Computed values

compound & symmetry & system & theory & result & observed \\
\hline
Mg$_{4}$Nb$_{2}$O$_{9}$ & No. 165 & - & r2SCAN+rVV10 & formation energy -3.0 eV/atom & formation enthalpy = -4424 kJ/mol (powder, DSC heat of reaction of MgO with Nb2O5) \\
GeWO$_{4}$ & No. 65 & - & HSE & largest atomic moment 0.65 μB; magnetisation 0.00 T & - \\
RuCu$_{2}$Al$_{2}$ & No. 139 & - & r²SCAN & magnetic moment 0.0 μB/atom & - \\
Zr$_{4}$Ta$_{9}$C$_{11}$ & No. 2 & - & r²SCAN & magnetic moment 0.0 μB/atom & - \\
infinite-layer SrFeO$_{2}$ & - & - & r2SCAN+U & calculated least direct gap 1.82 eV & - \\
ReRu$_{2}$Ir & No. 63 & - & r²SCAN & mean energy of a set of vacancies 2.97 eV & - \\
LiTlMgZnS4 & I-4 & - & HSE & calculated least direct gap 2.68 eV; calculated band gap with spin-orbit coupling 2.66 eV & - \\
Al$_{3}$AsS$_{3}$ & No. 156 & - & r2SCAN+rVV10 & shear modulus 29 GPa; Young's modulus 74 GPa & - \\
Ga3Zr8Si5Te8 & Pm & - & r²SCAN & volume 23 Å³/atom & - \\
CoGa3 & Cmmm & - & r²SCAN & magnetic moment 0.0 μB/atom & - \\
Cr$_{2}$AuB$_{2}$ & No. 119 & - & r²SCAN & bulk modulus 198 GPa & - \\
ScRu2Al2 & I4/mmm & - & r²SCAN & volume 15 Å³/atom & - \\
Nb3O4N2 & P42/n & - & r²SCAN & shear modulus 99 GPa; Young's modulus 256 GPa & - \\
TaTe$_{2}$ (tantalum ditelluride) & No. 15 & - & r2SCAN+D4 & density 8.29 g/cm³; energy above competing phases 25 meV/atom; states at Fermi level 0.29 per eV per atom & TaTe2 (monoclinic, C2/m): density = 9.16 g/cm³ \\
LiMg$_{3}$IrPtGa$_{2}$ & No. 115 & (111) surface plane & r2SCAN+rVV10 & work function 3.6 eV & - \\
Mn$_{13}$Ge$_{2}$I$_{24}$ & No. 2 & (001) surface plane & r2SCAN+U+rVV10 & ionization potential 5.4 eV & - \\